Ti5Ge3 [P63/mcm]
functional: PBEsol+DMFT at 600 K with a fixed double counting
magnetic-ion share of the DMFT DOS at the gap edge where that share is smaller (0 if gapless or if a wide band sets the gap): 0.00 %

(11-20)-oriented ErMg3Ni8 surface [R3m, no. 160], spin-unpolarized
functional: DFT (r2SCAN)
work function φ: 4.08 eV

NaFeO2 [Pna21, no. 33]
functional: r2SCAN+U
average volume per atom: 13.6 Å³/atom
experiment: volume = 13.60 Å³/atom (diffraction)

CaAuTl [Cmcm, no. 63]
functional: DFT (r2SCAN)
D_calc: 9.58 g cm⁻³
E_compound − E_competing phases: -17 meV per atom
E_coh per atom: 3.14 eV per atom
total density of states (TDOS) at EF: 0.40 per eV per atom

Tc2FeB2 [P4/mbm, no. 127], double counting: fixed, kelvin: 600
functional: r2SCAN+DMFT at 600 K with a fixed double counting, paramagnetic
DMFT spectral gap in the paramagnetic state: 0.0 eV

CuMnVO4 [Cmcm, no. 63]
functional: r2SCAN+U+rVV10
D_calc: 4.82 g cm⁻³
E_compound − E_competing phases: -2 meV per atom

MgHgCd2Se4 [I-42m], (001) surface
functional: r2SCAN+rVV10
specific surface energy: 0.59 J/m^2

TbRh3B2 [P6/mmm], no spin
functional: DFT (r2SCAN)
average volume per atom: 13.1 Å³/atom

CaPtSi3 [I4mm, no. 107]
functional: DFT (r2SCAN)
shear strain at maximum shear stress: 26 %
peak shear stress of the perfect crystal on (001) along the a axis: 13.38 GPa

ZrVF6 [Fm-3m, no. 225]
functional: r2SCAN+U
D_calc: 3.13 g cm⁻³
E_compound − E_competing phases: 2 meV per atom

(110)-oriented MnCuGa surface [Imma, no. 74]
functional: DFT (r2SCAN)
specific surface energy: 1.47 J/m^2

C15b MgCu4Sn
functional: DFT (r2SCAN)
ΔHf: -0.12 eV per atom

LiCdPS4 [I-4]
functional: hybrid DFT (HSE06)
computed bandgap: 3.98 eV

rutile GeO2 [P42/mnm]
functional: hybrid DFT (HSE06)
computed smallest direct gap: 3.74 eV
experiment: band gap = 4.68 eV (rutile)

Mg4Te3Se [P-4m2, no. 115]
functional: r2SCAN+rVV10
ΔHf: -1.12 eV per atom

realgar (As4S4), (210) facet
functional: r2SCAN+rVV10
specific surface energy: 0.19 J/m^2

(111)-oriented Sc2Ti2O7 surface [C2/m, no. 12]
functional: DFT (r2SCAN)
specific surface energy: 1.03 J/m^2

ScGeTe4 [Cmc21], (010) surface
functional: DFT (r2SCAN)
work function φ: 5.10 eV

Bi2GeO5 [Cmc21]
functional: hybrid DFT (HSE06)
computed bandgap: 3.75 eV
experiment: Bi2GeO5 (orthorhombic, Cmc21): optical gap = 3.35 eV (powder, nanostructure, from absorption edge near 370 nm, nanosheet microflowers, UV-vis diffuse reflectance)

(112)-oriented KFe2GeN surface [Cmcm, no. 63]
functional: DFT (r2SCAN)
work function φ: 2.98 eV

Ca5Bi2Te2S6 [P-3m1, no. 164]
functional: hybrid DFT (HSE06)
computed smallest direct gap: 2.05 eV

Fe5Ga3Ge2 [P4/mmm, no. 123], spin-unpolarized
functional: DFT (r2SCAN)
D_calc: 9.09 g cm⁻³
E_coh per atom: 3.73 eV per atom
total density of states (TDOS) at EF: 0.965 per eV per atom

BaSrO2 [R-3m, no. 166]
functional: DFT (r2SCAN)
D_calc: 5.51 g cm⁻³
E_compound − E_competing phases: 29 meV per atom

(001)-oriented RbGe3As3 surface [Pnma, no. 62]
functional: r2SCAN+rVV10
valence band maximum below the vacuum level: 2.85 eV